DFT results

We ran r2SCAN+rVV10 on the (100) face of monoclinic BaBi₂O₄ (C2/m) and found that its depth of the conduction band minimum below the vacuum level in semilocal DFT is 1.82 eV and its ionization potential (semilocal DFT) is 4.86 eV.
When Y4Ag3Ga (R-3m) is calculated with r2SCAN, the theoretical bandgap is 0.00 eV.
We ran r2SCAN+rVV10 on AuCd7Sb16 (I222) and found that its ΔHf is 0.00 eV atom⁻¹.
We ran r2SCAN on rhombohedral Y₅C (R3̄m) and found that its crystal density is 4.43 g/cm^3, its decomposition energy ΔEd (compound minus competing phases) is 31 meV atom⁻¹, its cohesive energy is 4.88 eV atom⁻¹ and its density of states at the Fermi level is 0.81 per eV per atom.
When the (010) surface of Al5O6(BO3) (Cmc21) is calculated with r2SCAN, the surface energy σ is 1.47 J/m2.
When the (110) face of cubic Ca₃ZnO (Pm3̄m) is calculated with r2SCAN, the vacuum work function is 2.66 eV.
We ran r2SCAN on orthorhombic Fe₅Zn₃ (Cmmm) and found that its compression modulus is 143 GPa.
We ran HSE06 on monoclinic La₁₆Mo₇O₄₄(SeO₄) (Cm) and found that its ΔHf is -2.87 eV atom⁻¹.
We ran r2SCAN+rVV10 on In2SnTe (I-42d) and found that its energy cost of the most favourable interchange of two atoms of different species is 0.52 eV.
We ran r2SCAN on Co3Sn2 (R-3m) and found that its mean energy for a set of vacant lattice sites is 0.90 eV.
When the (001) face of tetragonal Nb₃Te₂ (I4/mmm) is calculated with the study of adsorption in HSE06 (starting from r2SCAN's structures), the adsorption energy E_ads of H at the HSE06 level is 0.28 eV, the adsorption energy E_ads of N at the HSE06 level is 2.29 eV and the ΔΔE_ads(H − N) from HSE06 hybrid DFT is -2.01 eV.
When the (011̄2) face of rhombohedral ordered Hf₀.₂Zr₀.₈N (R3̄m) is calculated with r2SCAN, the Ead (intact CH₄, r2SCAN) is -0.19 eV.
When orthorhombic La₃VO₆ (Cmc2₁) is calculated with r2SCAN+U+rVV10, the crystal density is 5.91 g/cm^3 and the decomposition energy ΔEd (compound minus competing phases) is 85 meV atom⁻¹.
When hexagonal NdCo₄Ga (P6/mmm) is calculated with r2SCAN (remark: 4f moments left out), the largest local moment is 1.81 μB, the μ0M is 0.00 T, the absolute spin polarisation at the Fermi level is 0.00 % and the min(E_non-FM) − EFM is -17 meV per magnetic atom. In the lab, NdCo4Ga (alloy, P6/mmm) shows a saturation moment per atom of 1.117 μB (4 K, magnetisation to 9 T). In the lab, NdCo4Ga (alloy, P6/mmm) shows an ordered moment of 3 μB (for Nd, 2 K, powder neutron diffraction).
When Mo₂AlC MAX phase is calculated with PBEsol, the modulus of rigidity is 130 GPa and the E-modulus is 322 GPa.
We ran r2SCAN+rVV10 on tetragonal SrMnSbF (P4/nmm) and found that its net spin moment is 0.00 Bohr magnetons per atom.
When hexagonal Sb₂Si₃O₉ (P6₃/m) is calculated with r2SCAN+D4, the crystal density is 4.15 g/cm^3 and the decomposition energy ΔEd (compound minus competing phases) is -6 meV atom⁻¹.
When triclinic Cu₂₃MgO₂₄ (P1̄) is calculated with r2SCAN+U, the modulus of rigidity is 36 GPa and the E-modulus is 97 GPa.
We ran the study of a defect in HSE06 (with r2SCAN's lattice and size correction) on a Li dopant on a Zn site in monoclinic Sr₂ZnWO₆ and found that its EC − ED (HSE06) is 3.69 eV, its HSE06 acceptor ionisation energy of the defect, measured from the top of the valence band is 0.98 eV and its deepest defect level from the nearest band edge (HSE06) is 0.98 eV.
When cubic FeRu₁₆Si₁₅ (Fm3̄m) is calculated with r2SCAN, the ΔHf is -0.62 eV atom⁻¹.
When the (10-2) surface of Sb4As3Te (Pm) is calculated with r2SCAN+rVV10, the surface energy σ is 0.35 J/m2.
When monoclinic PrCoC₂ (Cc) is calculated with r2SCAN, the crystal density is 7.06 g/cm^3, the decomposition energy ΔEd (compound minus competing phases) is -73 meV atom⁻¹ and the density of states at the Fermi level is 0.18 per eV per atom.
When CaTi2N3 (P-3m1) is calculated with revTPSS, the ΔHf is -1.59 eV atom⁻¹.
When orthorhombic Mg₂ZnO₃ (Immm) is calculated with derived from a search for surface states (r2SCAN) (remark: may differ on a face or cut of like energy), the surface-to-bulk band gap ratio (semilocal DFT) is 85 %.
When monoclinic TlIn₃S₅ (C2/m) is calculated with G0W0 with spin-orbit coupling, the theoretical bandgap is 2.77 eV.
We ran rev-vdW-DF2 on orthorhombic TbTe₃ (Cmcm) and found that its volume is 29.9 Å^3/atom.
When PtGe7Te16 (I-4) is calculated with r2SCAN+rVV10, the compression modulus is 24 GPa.
We ran r2SCAN+rVV10 on monoclinic Sn₅Se₇ (C2/m) and found that its volume is 26.7 Å^3/atom.
When Ce7O12 (R-3) is calculated with r2SCAN (remark: the magnetic order is undecided), the net spin moment is 0.21 Bohr magnetons per atom.
When monoclinic Sc₄O (P2/m) is calculated with r2SCAN, the modulus of rigidity is 47 GPa and the E-modulus is 118 GPa.
When the (101̄2) face of trigonal SrCa₇Mg₄O₁₂ (P3m1) is calculated with r2SCAN, the surface energy σ is 1.21 J/m2.
We ran r2SCAN on the (011) face of orthorhombic Y₃Ag₄Al₄ (Immm) and found that its vacuum work function is 3.39 eV.